At the HSE06@PBE level, luzonite AlGa3As4 (P-43m) shows a calculated smallest direct gap of 1.550 eV. Experimentally, Ga0.75Al0.25As (alloy, F-43m) has a band gap of 1.81 eV (film, 300 K, direct, reflectivity).
At the r2SCAN level, Cs2PtI6 (Fm-3m) shows an average volume per atom of 43.0 Å^3/atom. When it is measured, the volume is 40.73 Å³/atom (diffraction).
According to PBE+D3(BJ), Mo1 S2 Se2 W1 (P3m1, #156) (-3.6% biaxial (0001) strain at constant perpendicular cell length) (remark: doubtful: the gap is so narrow that the bands may be inverted) has an electron effective mass of 0.56 m₀.
According to vdW-DF-C09, La2MoO6 (P-31m) has an average volume per atom of 14.5 Å^3/atom. When La2MoO6 (I-42m) is measured, the volume is 14.85 Å³/atom (diffraction).
At the r2SCAN+rVV10 level, mackinawite (FeS) (P4/nmm) shows an elastic modulus C13 of 21.96 GPa, an elastic modulus C33 of 39.83 GPa, an elastic modulus C44 of 13.68 GPa and a Voigt-Reuss-Hill Poisson ratio ν_VRH of 0.259.
At the PBEsol level, θ-TaN (P-6m2) (+1% biaxial strain in the (0001) plane) shows a density of states within about 0.2 eV of the Fermi energy of 0.037 states/eV per atom, a strain energy per atom of 5.263 meV atom⁻¹ and a direction-averaged in-plane stress σ_ip (positive for tension) of 7.965 GPa.
According to PBEsol, Li3AsO4 (Pmn21) has an electron effective mass of 0.60 m₀.
According to vdW-DF2, CuPt-ordered Ga2PAs (R3m, #160) (biaxially strained by +1.5% in the (11-20) plane) (remark: without LO-TO splitting) has a highest-frequency Γ mode without LO–TO splitting of 300 cm-1.
At the PBEsol level, CdZnW2O8 (P2) (+2.4% uniaxial strain along [100], other dimensions held) (remark: doubtful) shows a hole eff. mass (directional harmonic avg.) of 1.076 m₀ and a strain energy per atom of 3.735 meV atom⁻¹.
According to r2SCAN, Ba2ZrTiO6 (P4/mmm) (-1.5% uniaxial strain along [110]) has a mean lateral strain ε_lat of 0.365 %.
According to PBE+U, Hf1 O8 Sn1 V2 (I-42m, #121) has a lattice parameter a of 4.933 Å and a cell length c of 10.51 Å.
According to MS2, Ag2TaNbO6 (R-3) has a calculated smallest direct gap of 1.555 eV.
According to rev-vdW-DF2, Hf1 S2 Se2 Ti1 (P3m1, #156) has a ΔH_f of -1.41 eV/atom.
According to PBE, As2 Ni4 Y1 (P4_2/mnm, #136) has a magnetization M of 0.00 μB/atom.
According to PBEsol, C4 Hf2 Mo1 Ti1 (C2/m, #12) has an average volume per atom of 11.1 Å^3/atom.
At the PBEsol level, Fe2 Ta1 (Fd-3m, #227) shows a density of states within about 0.2 eV of the Fermi energy of 1.337 states/eV per atom, a degree of spin polarisation around E_F of -16.83 % and a maximum atom-resolved spin moment of 1.295 Bohr magnetons.